Simulation summary

- NbTaAl$_{2}$O$_{8}$ (Cm, monoclinic), ε$_{biax}$ = -1% in the (001) plane: PET-MAD-S 1.6+D3(BJ) (machine-learned potential) energy relative to the unstrained cell 2.285 meV/atom, mean in-plane stress, positive in tension -3.121 GPa
- CsCl-type OsHf, ε$_{biax}$ = -1% in the (111) plane: PW91 volume 17 Å³ per atom [lab value: unstrained OsHf (Pm-3m): volume = 16.99 Å³/atom (diffraction)]
- InB5N5P (P3m1): r2SCAN+D3(BJ) volume 10 Å³ per atom
- Pb2TiZrO6 (P4/mmm): DFT (PBE) hole mass (harmonic mean over directions) 0.458 m_e, shear modulus (Hill average) 83.36 GPa, Young's modulus (Hill average) 213.8 GPa, elastic constant C11 276.4 GPa, elastic constant C12 117.7 GPa [lab value: PbZr0.5Ti0.5O3 (alloy): shear modulus = 30 GPa (ceramic, sample possibly porous)]
- CoAgSi2 (Pmn21): DFT (PBE) density of states within about 0.2 eV of the Fermi level 0.440 states/eV per atom
- AlIn$_{3}$P$_{2}$N$_{2}$ (Amm2, orthorhombic): DFT (PBE) energy of formation -0.1 eV per atom
- LuLaO$_{3}$ (P3m1, trigonal), ε$_{biax}$ = +2% in the (0001) plane: r2SCAN meta-GGA energy relative to the unstrained cell 9.101 meV/atom, mean in-plane stress, positive in tension 5.113 GPa
- BiNaO$_{2}$ (C2/c, monoclinic): revPBE computed smallest direct gap 1.261 eV
- ZrPCl (P3m1), -1.2% biaxial strain in the (0001) plane: PBE+D3(BJ) volume 22 Å³ per atom
- trigonal Bi$_{2}$Cs$_{3}$Br$_{9}$: DFT (PBEsol) volume 38 Å³ per atom [lab value: volume = 38.79 Å³/atom (diffraction)]
- Ni$_{3}$CoO$_{4}$ (P2/m, monoclinic), +1.5% axial strain in the [100] direction: rigid-ion Morse (force field) volume 9 Å³ per atom
- Heusler LiAg2In (Fm-3m): r2SCAN meta-GGA volume 18 Å³ per atom [lab value: volume = 17.72 Å³/atom (diffraction)]
- PtFe$_{3}$B$_{2}$ (Fmm2, orthorhombic): DFT (PBEsol) net moment 1.1 μB per atom
- fcc W: DFT (PBE) density 18.58 g/cm³, mean distance to the nearest neighbour 2.853 Å, lattice constant a 4.035 Å, mean distance from the W site to its 12 nearest neighbours 2.853 Å [lab value: W (cubic close packed, Fm-3m): a = 4.17 Å (film, evaporated on to cold surface); W (phase not stated): density = 19310 kg/m³ (100 K)]
- hexagonal graphite (C): LCBOP (force field) (remark: doubtful: it includes the strain energy of another functional's geometry) energy relative to the R-3m (form 1) structure 0.010 meV/atom
- TaSbO$_{5}$ (I4mm, tetragonal): PET-OMAD-S (machine-learned potential) volume 18 Å³ per atom
- ordered Ge$_{0.25}$Si$_{0.75}$ (R3m, rhombohedral), ε$_{biax}$ = +3% in the (0001) plane: HSE06@PBE computed band gap 0.9 eV
- α-Sr$_{3}$P$_{2}$O$_{8}$: r2SCAN meta-GGA energy of formation -3.2 eV per atom [lab value: formation enthalpy = -985.4 kcal/mol, or -3.287 eV/atom (298 K)]
- ordered MgS$_{0.6}$Se$_{0.4}$ (Cm, monoclinic): AM05 (remark: doubtful) hole mass (harmonic mean over directions) 0.964 m_e
- In (Pm-3m, cubic): LAK density of states within about 0.2 eV of the Fermi level 0.587 states/eV per atom, mean Fermi velocity 12.78 10⁵ m/s
- InGa3O6 (R3): HSE06@PBE computed smallest direct gap 3.924 eV [lab value: In0.5Ga1.5O3 (alloy, monoclinic beta-Ga2O3 type (dominant), C2/m): band gap = 4.55 eV (film)]
- Ti$_{2}$ZrHfS$_{8}$ (Pmm2, orthorhombic): DFT (PBEsol) density 4.085 g/cm³, mean distance to the nearest neighbour 2.412 Å, lattice constant a 4.917 Å, lattice constant b 4.922 Å, lattice constant c 10.45 Å, mean distance from the S site to its 3 nearest neighbours 2.459 Å
- cubic Laves phase Mo$_{2}$Hf: DFT (PBE) lowest optical phonon at the zone centre (negative if imaginary) 138.1 cm⁻¹
- C40 TaGe$_{2}$, ε$_{biax}$ = -4.5% in the (10-10) plane: r2SCAN meta-GGA volume 15 Å³ per atom [lab value: unstrained TaGe2 (P6222): volume = 15.79 Å³/atom (diffraction)]
- fluorite TiO$_{2}$ (Fm-3m, cubic): DFT (PBEsol) mean electron mass 0.67 electron masses [lab value: TiO2 (anatase, I41/amd): electron mass = 1 m_e (approximate)]
- VSiC$_{2}$ (P3m1, trigonal): r2SCAN meta-GGA density of states within about 0.2 eV of the Fermi level 0.209 states/eV per atom
- Zn$_{2}$BaPAs (P4mm, tetragonal): r2SCAN meta-GGA volume 26 Å³ per atom
- AlTa$_{6}$Si (Pm-3, cubic): SevenNet-l3i5 (machine-learned potential) volume 17 Å³ per atom
- Al$_{2}$GaScO$_{6}$ (R3, rhombohedral): SevenNet-0 (machine-learned potential) lowest optical phonon at the zone centre (negative if imaginary) 182.6 cm⁻¹
- Sb$_{2}$AsPO$_{8}$ (C2, monoclinic): r2SCAN meta-GGA computed band gap 3.8 eV
- TiCrAgS$_{4}$ (P2/m, monoclinic), using the AgCrHfS$_{4}$ cell parameters: DFT (PBE) (remark: doubtful) density of states within about 0.2 eV of the Fermi level 0.065 states/eV per atom, spin polarisation near the Fermi level 28.14 %
- Hg$_{2}$MgSeTe$_{2}$ (P3m1, trigonal): DFT-LDA energy of formation -0.4 eV per atom